Simulation summary

When LiBiPb₂O₆ [R3] (-0.5% (0001) biaxial strain) is calculated with vdW-DF-C09, the energy relative to the unstrained cell is 0.390 meV/atom and the mean in-plane stress, positive in tension is -0.875 GPa.
When ferroelectric cesium dihydrogen phosphate (-1.6% (001) biaxial strain) is calculated with r²SCAN, the computed band gap is 6.08 eV.
When Ga₂AlN₃ [P3̄m1] (lattice parameters set to Sc₂AlN₃ values) is calculated with PBE, the bulk modulus is 123 GPa.
We ran LDA on FeB-type titanium monosilicide [Pnma] and found that its density of states within about 0.2 eV of the Fermi level is 0.292 states/eV per atom.
We ran PET-OMat-S (machine-learned potential) on NiCuSn₂ [P6̄m2] and found that its bulk modulus is 90 GPa.
We ran MACE-MPA-0 (machine-learned potential) on Fe3Ni3O8 [Imm2] (+0.8% uniaxial strain along [001]) and found that its volume is 11.0 Å³ per atom.
We ran PBEsol on Pb₃ZnS₄ [R3̄m] and found that its density is 7.366 g/cm³, its mean distance to the nearest neighbour is 2.807 Å, its lattice constant a is 4.001 Å, its lattice constant c is 39.76 Å and its mean distance from the S site to its 6 nearest neighbours is 2.849 Å.
When Ti₂WGe₆ [C222] (+1.5% (001) biaxial strain) is calculated with r2SCAN+rVV10, the density of states within about 0.2 eV of the Fermi level is 0.294 states/eV per atom.
When indium nitride (-4.5% (101̄0) biaxial strain) is calculated with AM05, the volume is 15.1 Å³ per atom. Experiment gives unstrained InN (P63mc) a volume of 15.39 Å³/atom (diffraction).
We ran PET-OMAD-S (machine-learned potential) on PtCoGeSi [Pm] (+3% (100) biaxial strain) and found that its volume is 14.2 Å³ per atom.
When titanium monosulfide [P4/nmm] is calculated with PBE (remark: doubtful), the lattice constant c is 6.128 Å.
We ran SevenNet-l3i5 (machine-learned potential) on VFe₃N [Pm3̄m] and found that its lowest optical phonon at the zone centre (negative if imaginary) is -123.7 cm⁻¹.
We ran PBE on ordered Hf₀.₅Zr₀.₅O₂ [Cmmm] (+1% (001) biaxial strain) (remark: doubtful) and found that its mean electron effective mass is 0.83 electron masses.
When 51R-silicon carbide (biaxially strained by +1.5% in the (0001) plane, cell otherwise fixed) is calculated with MACE-MPA-0 (machine-learned potential), the energy relative to the unstrained cell is 8.557 meV/atom and the mean in-plane stress, positive in tension is 8.421 GPa.
When NiCu₂Al [R3̄m] ([0001] axis strained uniaxially by +0.75%) is calculated with MACE-MPA-0 (machine-learned potential), the volume is 12.5 Å³ per atom.
We ran r²SCAN on Zn₂Al₅ [C2/m] (-3% (001) biaxial strain) and found that its lattice constant a is 9.039 Å, its lattice constant b is 2.759 Å, its lattice constant c is 8.677 Å, its density is 4.098 g/cm³, its mean distance to the nearest neighbour is 2.748 Å and its shortest distance from Al to its first shell of neighbours is 2.742 Å.
When MnFePd₃Co₃ [P2/m] (+3% (010) biaxial strain) is calculated with PBEsol, the volume is 12.8 Å³ per atom.
We ran LDA on MgPbSe2 [R3m] and found that its formation energy is -0.70 eV per atom.
When neodymium chromite [Pm3̄m] is calculated with WC (remark: not the ground state), the density of states within about 0.2 eV of the Fermi level is 1.500 states/eV per atom, the spin polarisation near the Fermi level is 99.46 % and the largest spin moment on one atom is 3.227 μB. Measurements on NdCrO3 (orthorhombic perovskite, Pnma) find an ordered moment of 2.6 μB (for Cr, neutron diffraction).
When Ag5CuSn6 [P-3m1] (-1.5% biaxial strain in the (0001) plane, other dimensions held) is calculated with LDA, the mean distance to the nearest neighbour is 2.695 Å, the shortest distance from Sn to its first shell of neighbours is 2.667 Å and the longest distance from Sn to its first shell of neighbours is 2.804 Å.
We ran LDA on Zn₂GeTe₃ [P3m1] and found that its formation energy is -0.15 eV per atom.
When Nb2S5 [I4/mmm] is calculated with GFN1-xTB (tight binding), the volume is 32.5 Å³ per atom.
We ran MACE-MPA-0+D3(BJ) (machine-learned potential) on ordered Hf₀.₅Zr₀.₅S₂ [P3̄m1] and found that its volume is 21.8 Å³ per atom.
When CdPbSeTe [Pmm2] is calculated with PW91, the volume is 38.0 Å³ per atom.
We ran PET-OMAD-S (machine-learned potential) on Cd5Zn3Te8 [Cm] and found that its shear modulus (Hill average) is 16.89 GPa, its Young's modulus (Hill average) is 44.79 GPa, its Poisson's ratio (Hill average) is 0.326, its longitudinal speed of sound in a polycrystal is 3.355 km/s, its transverse speed of sound in a polycrystal is 1.705 km/s and its elastic Debye temperature is 179.6 K.
When SiGe3C4 [P-43m] is calculated with PBEsol, the volume is 11.5 Å³ per atom.
When In₇GaWSe₇ [P3m1] is calculated with r²SCAN, the computed band gap is 0.00 eV.
We ran PBE on ZnCdV2O7 [C2] (C2 order with 33% unlike pairs) (remark: doubtful) and found that its energy relative to the C2 order with 100% unlike pairs is 8.759 meV/atom.
When Ba₂TiSnO₆ [P4/mmm] (+4.5% axial strain along [110] at fixed cross-section) is calculated with r²SCAN (remark: doubtful), the mean electron effective mass is 0.77 electron masses.
When α-Zr [P63/mmc] is calculated with RPBE, the density of states within about 0.2 eV of the Fermi level is 0.990 states/eV per atom and the mean Fermi velocity is 3.395 10⁵ m/s.
When BaSrHf₂O₆ [P4/mmm] (+2.4% axial strain along [001] at fixed cross-section) is calculated with rev-vdW-DF2, the mean electron effective mass is 0.47 electron masses.
We ran AM05 on NiCuAl₅ [R3m] (remark: doubtful: it includes the strain energy of another functional's geometry) and found that its formation energy is -0.16 eV per atom.